| Compound | Symmetry | System | observed | Method | Result |
|---|---|---|---|---|---|
| In2GeTe | I-42d | - | - | r2SCAN | enthalpy of formation -0.25 eV/atom |
| CaAl2O4 | C2221 | - | CaAl2O4 (P21/c): volume = 12.76 Å³/atom (diffraction) | r2SCAN | average volume per atom 12.9 A^3/atom |
| Ga2MgGeN4 | Pmn2_1 | - | - | r2SCAN | bulk modulus B 180 GPa |
| ordered Ga0.75Al0.25N | Pm | - | - | the RPA on formation and cohesion (on r2SCAN's orbitals) | RPA cohesive energy 4.69 eV/atom; E_f (RPA) -0.88 eV/atom |
| SbSiTe3 | R-3 | - | - | r2SCAN+D4 | D_calc 5.40 g/cm3; formation energy with respect to competing phases -24 meV/atom |
| NiFe4(117) | Fmmm | - | - | r2SCAN | electron work function 4.65 eV |
| Ti4Ge3Si | P21/m | (012) surface | - | r2SCAN | electron work function 4.06 eV |
| CuInSiTe4 | I-4 | - | - | the RPA on the volume (on r2SCAN's orbitals) | RPA equilibrium volume 29.99 A^3/atom |
| Co8H | P-3m1 | - | - | r2SCAN | rigidity modulus 100 GPa; Young's modulus 259 GPa |
| AuCu3-type Pt3Lu | - | - | - | r2SCAN | bulk modulus B 202 GPa |
| Nb4N5 | I4/m | - | volume = 11.28 Å³/atom (diffraction) | r2SCAN | average volume per atom 11.2 A^3/atom |
| ordered Mg0.5Zn0.5Te(210) | P-4m2 | - | - | r2SCAN+rVV10 | surface energy 0.56 J m-2 |
| AgNaF2 | R-3m | - | - | AFQMC on cohesion (with the RPA's size correction) | cohesive energy from auxiliary-field quantum Monte Carlo 3.48 eV/atom; relative correlation contribution to the cohesive energy 34 % |
| VHfI6 | R3 | double counting: following, bands: pbesol, kelvin: 600 | - | PBEsol+DMFT at 600 K | proportion of states on the magnetic ions at that gap's poorer edge 15 % |
| Ca4As2S | I-42d | - | - | diffusion Monte Carlo on cohesion (with LDA's fixed nodes, against r2SCAN) | DMC correction to the cohesive energy -0.24 eV/atom |
| CoFeB(131) | Fmmm | - | - | r2SCAN | electron work function 4.94 eV |